Calculated properties

HfInZn (I4mm) / PET-OMat-S (machine-learned potential) / cell volume per atom 19.9 Å3/atom
Ag2Pd3Sn2 (R3m) / PBEsol / cell volume per atom 17.9 Å3/atom
Mg$_{2}$Pb$_{3}$S$_{3}$Se$_{2}$ (R$\bar{3}$m) / r²SCAN+rVV10+SOC / calculated minimum vertical band gap 0.815 eV
ordered Ba$_{0.5}$Sr$_{0.5}$MgSi$_{0.5}$Ge$_{0.5}$ (Imm2) / HSE06 / calculated band gap E$_{g}$ 0.00 eV
SiGe9 (I-4m2) / r²SCAN / calculated minimum vertical band gap 0.668 eV
CNTiV (R3m), at 7.5 GPa / optB88-vdW / average DOS within approximately ±0.2 eV of the Fermi level 0.425 states/eV per atom / Fermi velocity averaged over the Fermi surface 4.232 10⁵ m/s
Ge$_{2}$Sn$_{2}$Sr (P$\bar{3}$m1) / HSE06 / formation energy from the elements -0.23 eV per atom
Bi$_{2}$O$_{6}$Sr (P$\bar{3}$1m) / r²SCAN / formation energy from the elements -1.49 eV per atom
ordered SrS$_{0.5}$Se$_{0.5}$ (R$\bar{3}$m) / rSCAN (remark: doubtful: it includes the strain energy of another functional's geometry) / formation energy from the elements -2.40 eV per atom
ordered CdS$_{0.75}$Se$_{0.25}$ (Cm) / HSEsol / calculated band gap E$_{g}$ 1.79 eV
elpasolite Cl$_{6}$Cs$_{2}$KSc (Fm$\bar{3}$m) / r²SCAN / formation energy from the elements -2.42 eV per atom
Co$_{2}$HfSi$_{2}$ (I4/mmm) / HSE06 (remark: without LO-TO splitting) / highest phonon wavenumber at q = 0 (without LO–TO splitting) 531 cm-1
ordered Cd$_{0.75}$Hg$_{0.25}$S$_{0.25}$Te$_{0.75}$ (P3m1) / PBEsol / C44 11.81 GPa / VRH Poisson's ratio 0.360 / longitudinal sound speed in the polycrystalline material 3.163 km/s / transverse sound velocity v$_{t}$ of the polycrystalline aggregate 1.479 km/s / Debye temperature derived from elastic moduli 156.5 K
AlAs$_{3}$GaIn (Cm) / r²SCAN / conduction-band effective mass 0.07 mₑ
GeNiY (P4/nmm) / PBEsol / C33 157.9 GPa / C44 45.52 GPa / orientationally averaged unscreened plasma frequency 3.273 eV / unscreened plasma energy in the basal plane 3.476 eV / ρ$_{0λ}$ averaged over transport directions 13.47 10⁻¹⁶ Ω m² / (ρλ)_ab 11.56 10⁻¹⁶ Ω m²
N$_{2}$OSiZr (Cc) / PBEsol / shear modulus (VRH average) 47.51 GPa / modulus of elasticity (Hill average) 127.1 GPa / VRH Poisson's ratio 0.338 / longitudinal sound speed in the polycrystalline material 7.407 km/s / transverse sound velocity v$_{t}$ of the polycrystalline aggregate 3.666 km/s
ordered Mg$_{0.25}$Hg$_{0.75}$Se$_{0.25}$S$_{0.25}$Te$_{0.5}$ (Pm) / HSE06 / calculated minimum vertical band gap 0.478 eV
CsCl-type cesium auride / PBEsol / cell volume per atom 36.2 Å3/atom [lab value: volume 38.60 Å³/atom (293 K, diffraction)]
Ag$_{5}$Sr (P6/mmm) / optB88-vdW / cell volume per atom 21.9 Å3/atom [lab value: volume 21.29 Å³/atom (diffraction)]
tetragonal potassium azide (I4/mcm), -1% uniaxial strain along [100] / PET-OMAD-S (machine-learned potential) / cell volume per atom 16.1 Å3/atom [lab value: unstrained KN3 (I4/mcm): volume 16.62 Å³/atom (diffraction)]
titanium cobalt antimonide (TiCoSb) (P4/nmm) / SevenNet-l3i5 (machine-learned potential) (remark: without LO-TO splitting) / highest phonon wavenumber at q = 0 (without LO–TO splitting) 225 cm-1 [lab value: TiCoSb (half-Heusler, F-43m): highest zone-centre phonon 264 cm⁻¹ (300 K, Raman spectroscopy)]
PRuSr (P4/nmm), -1.6% biaxial strain in the (001) plane / PBEsol (remark: without LO-TO splitting) / highest phonon wavenumber at q = 0 (without LO–TO splitting) 378 cm-1
AgSi$_{3}$Sr (I4mm), +2.4% biaxial strain in the (110) plane / PET-MAD-S 1.6 (machine-learned potential) (remark: without LO-TO splitting) / highest phonon wavenumber at q = 0 (without LO–TO splitting) 335 cm-1
germanium ditelluride (GeTe$_{2}$) (P$\bar{3}$m1) / HISS (remark: without LO-TO splitting) / highest phonon wavenumber at q = 0 (without LO–TO splitting) 169 cm-1